First-principles data

Ni₄B₃ (Pnma) by MS2 -> formation energy -0.2 eV per atom [expt.: formation enthalpy -179.1 kJ/mol (orthorhombic, 298 K)]
half-Heusler HfCoSb (F-43m) by r2SCANh -> bulk modulus 159 GPa
K4Nb2S11 (Pca21) by optB88-vdW -> formation energy -1.0 eV per atom
Zr₂InC MAX phase by r2SCAN0 -> formation energy -0.9 eV per atom
Tb4GaSbS9 (Aea2), on the r2SCAN structure by G0W0 and the Bethe-Salpeter equation, for the lowest exciton, which may be dark or indirect (remark: 4f levels left out) -> calculated optical gap 3.20 eV [expt.: band gap 2.44 eV (orthorhombic)]
K₃Cu₃Th₂S₇ (Cmcm) by B3LYP -> calculated band gap 2.9 eV [expt.: optical gap 2.49 eV (at an unstated temperature, by optical spectroscopy)]
A15 vanadium-gallium by r2SCAN+rVV10 -> cohesive energy 4.71 eV per atom
thallous sulfide (R3) by revPBE+D3 -> volume 29 Å³ per atom [expt.: volume 28.91 Å³/atom (diffraction)]
La₃Ni (Pnma) by vdW-DF2 -> formation energy -0.3 eV per atom [expt.: formation enthalpy -52.1 kJ/mol]
Heusler Mn₂VGa by DFT (PBE) -> formation energy -0.2 eV per atom
ferrous bromide (P-3m1) by HSEsol -> formation energy -1.0 eV per atom [expt.: formation enthalpy -59.5 kcal/mol (298 K)]
EuZnGeS₄ (Fddd) by RPBE -> spin moment of Eu 6.81 μB
spinel iron chromium sulfide by revPBE -> formation energy -0.6 eV per atom [expt.: formation enthalpy -488.4 kJ/mol (powder, 298.15 K, solid-state galvanic cell EMF)]
B2 PdAl (Pm-3m) by HSE06 hybrid DFT -> volume 14 Å³ per atom
ThCr2Si2-type LaPd₂As₂ by PBE+D3 -> longitudinal speed of sound 4.45 km/s, transverse speed of sound 2.23 km/s, Debye temperature 277 K [expt.: Debye temperature 261 K (calorimetric, low-temperature specific heat)]
A15 trichromium silicide by OFR2 -> elastic constant C33 527 GPa, elastic constant C44 154 GPa, elastic constant C66 154 GPa [expt.: C44 128.7 GPa (single crystal, ultrasonic wave speeds)]